Computed values

r²SCAN+rVV10 predicts that ordered In₀.₇₅Ga₀.₂₅Se₀.₁₂₅S₀.₈₇₅ (space group Pm, No. 6) has a density of 5.02 g/cm³, an energy above competing phases of 30 meV/atom and a cohesive energy of 3.57 eV/atom.

r2SCAN gives LiSc2O3 (space group P-3m1) a volume of 10.4 Å³ per atom.

r2SCAN predicts that MgCo₂Ti₉I₆ (space group Pmm2, No. 25) (remark: the magnetic order is undecided) has a magnetic moment of 0.13 μB per atom.

r2SCAN gives Mg2HgTe3 (space group P31) a volume of 34.3 Å³ per atom.

r2SCAN predicts that the (210) surface of rock-salt MnN (space group Fm-3m) has a surface energy of 1.49 J/m².

r2SCAN predicts that Be₃CoS₄ (space group P4̄3m, No. 215) (temperature: 300) (remark: without scattering by spins) has a lattice thermal conductivity in its best direction at 300 K by the Boltzmann equation in r2SCAN of 54.06 W/(m K), a mean lattice thermal conductivity with one isotope of each element at 300 K by the Boltzmann equation in r2SCAN of 55.25 W/(m K), a lattice thermal conductivity along a at 300 K by the Boltzmann equation in r2SCAN of 54.06 W/(m K), a lattice thermal conductivity along b at 300 K by the Boltzmann equation in r2SCAN of 54.06 W/(m K) and a lattice thermal conductivity along c at 300 K by the Boltzmann equation in r2SCAN of 54.06 W/(m K).

r2SCAN predicts that the (102) surface of AgTaSi2O7 (space group P4bm) (remark: perhaps lowered by a distortion) has a surface energy of 1.28 J/m².

r2SCAN gives Rb2Bi (space group Pnma) a volume of 46.3 Å³ per atom.

HSE06 gives ceria (CeO₂) (space group Fm3̄m, No. 225) a theoretical least direct gap of 3.78 eV, a theoretical band gap with spin-orbit coupling of 3.57 eV and a density of 7.28 g/cm³. In experiments on it, the smallest direct gap is 3.27 eV (cubic fluorite, powder, UV-vis absorption), the band gap is 3.23 eV (fluorite, diffuse reflectance) and the density is 7.13 g/cm³ (fluorite).

r²SCAN+U gives Cu2V2O7 (space group P21/c) a shear modulus of 36 GPa and a Young's modulus of 89 GPa.

r2SCAN predicts that a (001)-oriented YPS surface (space group Pnma, No. 62) has an ionization energy of 5.68 eV.

Boltzmann transport at a constant relaxation time (r²SCAN's bands fitted to HSE06's, with spin-orbit coupling) predicts that CaO₂ (space group Cmce, No. 64) (temperature: 600, bands: hse06, doping: 21) has a Seebeck coefficient with 10²¹ holes per cm³ at 600 K from the bands alone of 170 μV/K, a conductivity mass with 10²¹ holes per cm³ at 600 K of 2.50 mₑ, a complexity factor with 10²¹ holes per cm³ at 600 K of 1.8, a peak power factor with holes at 600 K for 10 fs of 32.6 μW/(cm K²), a peak power factor with holes at 600 K for 10 fs along the best axis of 47.0 μW/(cm K²) and a ratio of the best axis's peak power factor with holes at 600 K to the worst axis's at that doping of 2.1.

AMSET without the carriers' screening of phonons (r²SCAN's bands fitted to HSE06's, with spin-orbit coupling) gives Ag₃TaTe₄ (space group P4̄3m, No. 215) (temperature: 900, bands: hse06, carriers: electrons, doping: 19) a mobility of electrons at 900 K by AMSET of 6 cm²/(V s), a mobility of electrons at 900 K by AMSET along the second-best axis of 6 cm²/(V s), a share of polar phonons in the pure crystal's scattering of electrons at 900 K of 73 %, a rate at which polar phonons scatter electrons in the pure crystal at 900 K of 105.0 per ps, a mobility with 10¹⁹ electrons per cm³ at 900 K by AMSET of 5 cm²/(V s) and a conductivity with 10¹⁹ electrons per cm³ at 900 K by AMSET of 8 S/cm.

r2SCAN gives W₂CuAl₄Si (space group P4̄m2, No. 115) a bulk modulus of 172 GPa.

r2SCAN gives Ni₂BeGa (space group Fm3̄m, No. 225) a volume of 10.5 Å³ per atom.

r²SCAN+U gives Y₂Cu₂O₅ (space group Pnma, No. 62) a free path beyond which half of the heat is carried at 300 K by the Boltzmann equation in r2SCAN+U of 76.4 nm and a share of the heat-carrying phonons' scattering that is by four-phonon collisions at 300 K by the Boltzmann equation in r2SCAN+U of 4.5 %.

HSE06 gives LiVO₃ (space group C2/c, No. 15) a theoretical band gap of 4.58 eV. When it is measured, the band gap is 3.1 eV (powder, 295 K, diffuse reflectance).

r²SCAN+rVV10 gives a (213̄0)-oriented BaIn₂As₂ surface (space group P6₃/mmc, No. 194) a surface energy of 0.78 J/m².

r2SCAN gives Y2ThRu6 (space group R-3m) a volume of 18.0 Å³ per atom.

r2SCAN predicts that rock-salt CdS (space group Fm3̄m, No. 225) has a theoretical band gap of 0.75 eV. Experiment gives CdS (wurtzite, P63mc) a band gap of 2.45 eV (direct).

r²SCAN+U, averaged at 300 K gives double perovskite Sr₂CoTeO₆ a mean hole mass of 2.93 mₑ.

r2SCAN predicts that Sr₃La₂O₆ (space group C2/m, No. 12) has a density of 5.15 g/cm³ and a cohesive energy of 5.94 eV/atom.

AMSET without the carriers' screening of phonons (r²SCAN's bands fitted to HSE06's, with spin-orbit coupling) gives CuGaCl₄ (space group P4̄2c, No. 112) (temperature: 300, bands: hse06, carriers: electrons, doping: 19) a mobility of electrons at 300 K by AMSET of 21 cm²/(V s), a mobility of electrons at 300 K by AMSET along the second-best axis of 21 cm²/(V s), a share of polar phonons in the pure crystal's scattering of electrons at 300 K of 96 %, a rate at which polar phonons scatter electrons in the pure crystal at 300 K of 162.2 per ps, a mobility with 10¹⁹ electrons per cm³ at 300 K by AMSET of 15 cm²/(V s) and a conductivity with 10¹⁹ electrons per cm³ at 300 K by AMSET of 24 S/cm.

r²SCAN+rVV10 predicts that Sr2AuTe (space group Cmcm) has a magnetic moment of 0.00 μB per atom.

r2SCAN gives CrTiTaO6 (space group P42nm) a shear modulus of 110 GPa and a Young's modulus of 285 GPa.

PBEsol gives the (10-14) surface of YMgAl (space group P63/mmc) a surface energy of 1.06 J/m².

PBEsol gives Ba₄GaAl₅MoO₁₆ (space group I4̄m2, No. 119) a formation energy of -2.86 eV per atom.

r2SCAN predicts that Cu5Te4 (space group P3m1) has a root-mean-square Fermi velocity of 5.42 10⁵ m/s, a plasma frequency along a of 3.30 eV, a plasma frequency along b of 3.30 eV and a plasma frequency along c of 1.91 eV.

r²SCAN+rVV10 gives the (101) surface of LiMgIn3As4 (space group P-4m2) (remark: may be polar) a surface energy of 0.81 J/m².

HSE06 gives zinc-blende GaSb (space group F-43m) a theoretical least direct gap of 0.77 eV. As measured, it has a band gap of 0.68 eV (300 K).

r2SCAN gives ordered CuIn₀.₅Al₀.₅Se₁.₅S₀.₅ (space group P1, No. 1) a formation energy of -0.69 eV per atom.

r2SCAN gives a (011̄3)-oriented Mg₆GaSi₂ surface (space group P3̄m1, No. 164) a surface energy of 0.86 J/m².